vacancy-ordered double perovskite Rb2SnBr6 [Fm-3m], on the lattice of Cs2SnBr6
functional: PBE0@PBE
calculated band gap: 3.12 eV

KNaNb₂O₆ [No. 146]
functional: SevenNet-l3i5 (machine-learned potential)
bulk modulus: 106 GPa
observed: KNaNb2O6 (alloy, Amm2): bulk modulus = 127.7 GPa (resonant ultrasound spectroscopy)

Ge₂HfO₈Zr [No. 47], ε_biax = +1% in the (001) plane
functional: PET-OMAD-S+D3(BJ) (machine-learned potential)
energy relative to the unstrained cell: 3.785 meV/atom
mean in-plane stress, positive in tension: 5.399 GPa

PbGeAs2 [R3m]
functional: PBE+D3(BJ)
density of states within about 0.2 eV of the Fermi level: 0.157 states/eV per atom
mean Fermi velocity: 3.449 10⁵ m/s

CaPb2Zr3O9 [Amm2]
functional: HSE06@PBE
calculated smallest direct gap: 4.460 eV

AsAuSr [No. 194], ε_biax = -1.5% in the (10-10) plane
functional: PET-OMat-S (machine-learned potential)
volume: 25.0 Å³ per atom

beta-Si₂Sr [No. 141], under uniaxial strain of +1.2% in the [001] direction
functional: r²SCAN
density of states within about 0.2 eV of the Fermi level: 0.285 states/eV per atom
energy relative to the unstrained cell: 1.382 meV/atom
uniaxial stress, positive in tension: 1.689 GPa

Hg₃MgS₃Se [No. 6], ε_biax = -1% in the (001) plane
functional: GGA-PBE
energy relative to the unstrained cell: 1.223 meV/atom
mean in-plane stress, positive in tension: -0.705 GPa

Hg₂STe₃Zn₂ [No. 6]
functional: GGA-PBEsol
volume: 28.8 Å³ per atom

NbO₆PbTi₂ [No. 123]
functional: r²SCAN
density of states within about 0.2 eV of the Fermi level: 0.315 states/eV per atom
spin polarisation near the Fermi level: 69.31 %
largest spin moment on one atom: 1.692 μB

Ir₂Si₂Tl [No. 164]
functional: GGA-PBEsol
lattice constant a: 4.485 Å
density: 12.73 g/cm³
mean distance to the nearest neighbour: 2.406 Å

InGa3N4 [Pm], +1% uniaxial strain along [010]
functional: GGA-PBE
hole mass (harmonic mean over directions): 0.299 m_e
energy relative to the unstrained cell: 0.886 meV/atom
uniaxial stress, positive in tension: 2.250 GPa

wurtzite CuH, ε_biax = +1% in the (10-10) plane
functional: GGA-PBEsol
remark: without LO-TO splitting
highest zone-center phonon frequency: 1182 cm⁻¹

F₄H₄NSc [No. 140]
functional: PET-MAD-S 1.6+D3(BJ) (machine-learned potential)
remark: without LO-TO splitting
highest zone-center phonon frequency: 3444 cm⁻¹

CuSn₂ [No. 225]
functional: PBE+D3(BJ)
remark: doubtful
density of states within about 0.2 eV of the Fermi level: 0.464 states/eV per atom
mean Fermi velocity: 11.27 10⁵ m/s

SSn, 2D slab
functional: LDA
remark: without LO-TO splitting
highest zone-center phonon frequency: 300 cm⁻¹

FLuO [No. 166]
functional: GGA-PBEsol
remark: without LO-TO splitting
highest zone-center phonon frequency: 488 cm⁻¹

HfTiS4 [P-3m1], +2% biaxial strain in the (0001) plane
functional: HSE06
calculated smallest direct gap: 1.144 eV

Al2SeS, sheet
functional: LDA
lowest optical phonon at the zone centre (negative if imaginary): 70.45 cm⁻¹

CSn [No. 186], ε_biax = +3% in the (0001) plane
functional: GLLB-SC
hole mass (harmonic mean over directions): 0.147 m_e

CdHgZnSe3 [P3m1]
functional: GGA-PBE
remark: doubtful
shear modulus (Hill average): 16.05 GPa
Young's modulus (Hill average): 43.18 GPa
elastic constant C11: 70.07 GPa
elastic constant C12: 36.01 GPa
elastic constant C13: 31.59 GPa
elastic constant C33: 81.05 GPa

CNb₂ [No. 164]
functional: PET-OMat-S (machine-learned potential)
formation energy: -0.50 eV per atom
observed: CNb2 (phase not stated): formation enthalpy = -195 kJ/mol (298 K)

ordered Hf₀.₅Zr₀.₅O₂ [No. 115]
functional: PBE0@PBE
calculated band gap: 7.00 eV

HfLa₂Sc [No. 25]
functional: LDA
formation energy: 0.22 eV per atom